Simulation summary

strontium tin selenide (SrSnSe2) (space group Cm, #8); HSE06; theoretical smallest direct gap 0.816 eV; hole mass (harmonic mean over directions) 0.154 m_e
rubidium barium cadmium oxide (Rb2BaCd2O4) (space group C2/m, #12); DSH; theoretical smallest direct gap 4.147 eV
Ga3SbS3 (space group Cm); rMS-RPBEl; theoretical smallest direct gap 0.339 eV
tin sulfide (SnS2) (space group Ibam, #72); DD-r2SCANH; theoretical smallest direct gap 3.748 eV; vs experiment: SnS2 (P-3m1): smallest direct gap 2.88 eV (optical measurement)
palladium zinc fluoride (PdZnF6) (space group R-3, #148); evGW0@r2SCAN; theoretical smallest direct gap 5.205 eV
ZrTi2GeO8 (space group I-4), on the lattice of Hf2ZrGeO8; HSE06; theoretical smallest direct gap 3.787 eV
HgSc4As4Se (space group R3m, #160); revPBE0+SOC; theoretical smallest direct gap 2.814 eV
silver zinc gallium selenide (AgZn2GaSe4) (space group I-42m, #121), -2.4% uniaxial strain parallel to [110]; HSE06; theoretical smallest direct gap 1.772 eV; energy relative to the unstrained cell 2.999 meV/atom; uniaxial stress, positive in tension -1.659 GPa
Li2TlAs (space group Fm-3m), on the lattice of Li2TlSb; HSE06 (remark: doubtful: the gap is so narrow that the bands may be crossed or inverted); theoretical smallest direct gap 0.088 eV
strontium telluride (SrTe) (space group P63/mmc, #194), -1.2% uniaxial strain parallel to [11-20]; PBEsol; theoretical smallest direct gap 1.836 eV; vs experiment: unstrained SrTe (Fm-3m): smallest direct gap 3.6 eV (optical spectroscopy)
hexagonal-diamond Ge (space group P63/mmc), -2% uniaxial strain along [1-100]; r2SCAN (remark: doubtful: the gap is so narrow that the bands may be crossed or inverted); theoretical smallest direct gap 0.100 eV
In2Al5Sb4As3 (space group R3m, #160), pressurized to 1 GPa; LC-ωPBE+SOC; theoretical smallest direct gap 5.404 eV